First-principles data

Formula & Symmetry & Case & Theory & Remark & Result & observed \\
\hline
wolframite-type MgWO4 & P2/c & - & revTPSS & - & K_0 142 GPa & bulk modulus 160 GPa (wolframite, powder, high-pressure x-ray diffraction) \\
PbBrF & P4/nmm & - & MS2 & - & lattice parameter along the a axis 4.154 Å; c-axis lattice parameter 7.698 Å & a = 4.18, c = 7.59 Å (PbFCl type) \\
tetragonal BaC2 & I4/mmm & - & r2SCAN & - & binding energy per atom relative to free atoms 5.84 eV atom⁻¹ & - \\
BaEu2ZnO5 & Pnma & - & HSE06 & - & cell volume per atom 14.4 Å³/atom & volume 14.48 Å³/atom (diffraction) \\
triclinic Ag2Mo2O7 & - & - & PBE & it relaxed far from the starting structure; of the electrons alone, at long wavelengths & RI 2.42; birefringence 0.349 & - \\
tetragonal WSi2 & - & - & PBE0 & - & modulus of elasticity in shear (isotropic) 219 GPa; tensile modulus (isotropic) 506 GPa; ν_iso 0.156; second-order elastic constant C11 478 GPa; second-order elastic constant C12 125 GPa; second-order elastic constant C13 99.9 GPa & shear modulus 204 GPa, Young's modulus 438 GPa (tetragonal), Poisson's ratio 0.14, C11 442.8 GPa, C12 121.7 GPa, C13 81 GPa \\
Bi2MnTe4 & R-3m & - & r2SCAN & - & formation energy -0.34 eV atom⁻¹ & - \\
rock-salt BaSe & Fm-3m & - & PBE+D3 & without LO-TO splitting & maximum zone-center phonon frequency (no LO-TO splitting) 108 1/cm & highest zone-centre phonon 100 cm⁻¹ (infrared reflection TO mode) \\
InBr3 & C2/m & - & HSE06+D3 & - & cell volume per atom 30.2 Å³/atom & volume 30.33 Å³/atom (diffraction) \\
cubic BaF2 & Fm-3m & - & B3LYP & - & formation energy -4.21 eV atom⁻¹ & formation enthalpy -1200 kJ/mol, or -4.146 eV/atom (298 K) \\
rock-salt BaTe & Fm-3m & - & HSE06 & - & formation energy -2.05 eV atom⁻¹ & formation enthalpy -64.4 kcal/mol (298 K) \\
La2ZrS5 & Pnma & - & optB88-vdW & - & formation energy -2.18 eV atom⁻¹ & - \\
La4Cu6MnS10 & P-1 & r2SCAN-optimized structure & LC-ωPBE & - & calculated E_g (direct) 7.19 eV & - \\
BaIn2O4 & P21/c & - & revPBE & - & cell volume per atom 15.7 Å³/atom & volume 14.68 Å³/atom (diffraction) \\
hP12-WB2 & P63/mmc & - & B3LYP & - & K_0 323 GPa & bulk modulus 349 GPa (powder, ultrasonic) \\
ZnTe & - & - & revPBE+D3 & - & second-order elastic constant C33 69.1 GPa; second-order elastic constant C44 31.0 GPa; second-order elastic constant C66 31.0 GPa & C44 31.2 GPa (cubic) \\
buetschliite (K2Ca(CO3)2) & - & - & vdW-DF3-opt2 & - & modulus of elasticity in shear (isotropic) 23.3 GPa; tensile modulus (isotropic) 61.0 GPa; ν_iso 0.311; second-order elastic constant C11 130 GPa; second-order elastic constant C12 42.9 GPa; second-order elastic constant C13 33.3 GPa & - \\
TbB2 & P6/mmm & - & LAK & - & formation energy -0.53 eV atom⁻¹ & - \\
rock-salt LaS & Fm-3m & - & SCAN & - & K_0 86 GPa & bulk modulus 89 GPa (powder, synchrotron X-ray diffraction in a diamond anvil cell) \\
brannerite-type MgV2O6 & C2/m & - & LDA & - & calculated bandgap energy 2.55 eV & - \\
OsSe2 & Pa-3 & - & r2SCAN-L & - & calculated bandgap energy 0.00 eV & - \\
titanite-type CaSi2O5 & C2/c & - & BLYP & - & second-order elastic constant C33 328 GPa; second-order elastic constant C44 39.0 GPa; second-order elastic constant C66 88.1 GPa & - \\
GdSi & Pnma & - & PBEsol & - & cell volume per atom 21.6 Å³/atom & volume 22.12 Å³/atom (diffraction) \\
CsCl-type TlBr & Pm-3m & - & r2SCAN+rVV10 & - & static dielectric constant 37.0 & static permittivity 30.6 (CsCl type) \\